When the (010) surface plane of strontium copper indium selenide SrCuInSe3 [P21/m] (8.1 Å film) is calculated with HSE06, the electron affinity is 3.47 eV.

We ran r²SCAN+SOC on a neutral Al vacancy in Sc4AgCu2Al [R-3m] (32-atom cell, from the pure elements) (remark: doubtful: it includes the strain energy of another functional's geometry) and found that its formation energy is 1.78 eV.

When the titanium tantalum niobium carbide Ti2TaNbC4 [Pmmm] is calculated with r²SCAN+SOC, the density of states within about 0.4 eV of the Fermi level is 0.264 states/eV per atom.

When a platinum atom occupying a nickel lattice site (PtNi) (next to 6 Au and 6 Ni) in intermetallic Ni7Au2 [P-31m] (1 in 21) is calculated with PBEsol, the substitution energy is 0.21 eV.

When a (010)-oriented Hg3SSe2 surface [Cc] (6.4 Å film) is calculated with PBEsol, the surface energy is 0.25 J/m2.

We ran PBEsol on a neutral Zn vacancy (5-fold site) in Ba2Zn3In4Sn [P-4m2] (30-atom cell) and found that its density of states within about 0.4 eV of the Fermi level is 0.423 states/eV per atom.

We ran TPSS on the strontium calcium zirconium oxide SrCaZr2O6 [I-42m] and found that its calculated band gap is 3.95 eV.

We ran LDA on a sulfur atom occupying a bromine lattice site (SBr) in Ba2F2BrI [P4mm] (1 in 4) and found that its net spin moment of the cell is 1 μB.

When intermetallic PdAuCu2Sn2 [Imma] is calculated with PBEsol, the refractive index at 589 nm is 1.855 and the extinction coefficient at 193 nm is 1.849.

When a gallium atom occupying a tin lattice site (GaSn) in strontium tin oxide Sr2SnO4 [Cmce] (1 in 4) is calculated with HSE06, the calculated widest gap near the Fermi level is 3.906 eV, the calculated gap between filled and empty levels is 0.563 eV, the net spin moment of the cell is 1 μB and the largest spin moment on one atom is 0.324 μB. Experiment gives undoped Sr2SnO4 (Cmce) an optical gap of 4.6 eV (roughly, at an unstated temperature, by optical absorption).

We ran r2SCAN on Mn2Sn3Pb [Fmm2] and found that its density of states within about 0.4 eV of the Fermi level is 0.573 states/eV per atom, its spin polarisation near the Fermi level is -21.52 % and its largest spin moment on one atom is 3.131 μB.

When a neutral vacancy on the bismuth sublattice (VBi) (9-fold site) in barium calcium bismuth fluoride Ba2Ca4Bi3F2 [I4/mmm] (33-atom cell, from the pure elements) is calculated with PBEsol, the formation energy is 3.69 eV.

We ran PBEsol on CsRbCdNiF6 [F-43m] (remark: not the ground state) and found that its formation energy is -2.28 eV/atom.

We ran HISS on a hafnium atom occupying a scandium lattice site (HfSc) in intermetallic ScIrCoIn [F-43m] (1 in 8) (remark: doubtful) and found that its spin polarisation near the Fermi level is -12.38 %, its net spin moment of the cell is 7.349 μB and its largest spin moment on one atom is 1.751 μB.

We ran r2SCAN on an iron atom occupying a nickel lattice site (FeNi) in intermetallic Sc4IrNiCu2 [R-3m] (1 in 4) and found that its lattice constant a is 4.531 Å, its lattice constant c is 22.20 Å, its mean distance from the doped site to its 8 nearest neighbours is 2.745 Å and its change in volume per atom is -0.331 %.

We ran PBEsol on a (110)-oriented intermetallic TiVMoCo surface [P4mm] (8.5 Å film) and found that its density of states within about 0.2 eV of the Fermi level is 1.146 states/eV per atom.

We ran rMS-RPBEl on a (110)-oriented intermetallic Ta8Au surface [I4/mmm] (20.4 Å film) and found that its density of states within about 0.2 eV of the Fermi level is 0.912 states/eV per atom.

When a (001)-oriented Ruddlesden–Popper K2NiF4 surface (13.0 Å film) is calculated with sX-LDA (remark: not the ground state), the calculated band gap is 7.18 eV.

When Mg2HgZn2Se5 [I-4m2] is calculated with HSE06, the lattice constant a is 4.161 Å, the lattice constant c is 29.61 Å, the density is 5.020 g/cm³, the mean distance to the nearest neighbour is 2.529 Å and the shortest distance between two atoms is 2.485 Å.

We ran vdW-DF-cx on a (010)-oriented intermetallic Pt7Cu4 surface [P-1] (9.2 Å film) and found that its work function is 5.16 eV.

We ran LDA on the (001) surface plane of uranium antimonide USb [Fm-3m] (15.2 Å film) and found that its density of states within about 0.2 eV of the Fermi level is 4.186 states/eV per atom, its spin polarisation near the Fermi level is 85.39 % and its largest spin moment on one atom is 2.230 μB.

We ran LDA on a (10-10)-oriented intermetallic Ru3Ir surface [P63/mmc] (9.3 Å film) (remark: doubtful) and found that its density of states within about 0.2 eV of the Fermi level is 1.410 states/eV per atom.

When the (010) surface of LaPdCuSn2 [P21/m] (13.4 Å film) is calculated with HSE06 (remark: doubtful: it includes the strain energy of another functional's geometry), the surface energy is 1.07 J/m2.

We ran r2SCAN on intermetallic Rh3Cu7 [C2/m] and found that its lattice constant a is 13.19 Å, its lattice constant b is 3.668 Å, its lattice constant c is 5.175 Å, its density is 10.20 g/cm³, its mean distance to the nearest neighbour is 2.563 Å and its β of the conventional cell is 101.5 °.